DFT results

## LiMgSbO4 (Imma)
DFT-r2SCAN results
average atomic basin volume of lithium from Bader analysis: 3.4 Å3
average atomic basin volume of magnesium from Bader analysis: 4.6 Å3
average atomic basin volume of antimony from Bader analysis: 9.2 Å3
average atomic basin volume of oxygen from Bader analysis: 15.5 Å3

## Mo2ZnBaO8 (P-3m1, No. 164)
DFT-r2SCAN results
G: 21.4 GPa
E: 57.7 GPa
Poisson ratio: 0.35
volumetric mass density: 4.29 g/cm3
hydrostatic bulk modulus: 62.6 GPa
universal anisotropy index A^U: 0.44

## Mn2VGa (P4/mmm)
r2SCAN+SOC results
MCA constant: 0.59 MJ/m³
magnetocrystalline anisotropy (MCA): 0.069 meV per magnetic atom
μ₀H_K: 1.6 T
magnetic hardness parameter √(K/(μ₀M_s²)): 0.94
upper bound on (BH)_max: 168 kJ/m³
net spin magnetization: 0.92 T
measured: Mn2VGa (Fm-3m): saturation moment per atom 0.45 μB (polycrystal, 5 K, SQUID VSM magnetisation)

## MgMoPt2 (P4/mmm)
DFT-r2SCAN results
imaginary part of the interband dielectric function at 0.5 eV: 43
imaginary part of the interband dielectric function at 0.75 eV: 40
imaginary part of the interband dielectric function at 1 eV: 42
imaginary part of the interband dielectric function at 1.25 eV: 44
imaginary part of the interband dielectric function at 1.5 eV: 37
imaginary part of the interband dielectric function at 2 eV: 24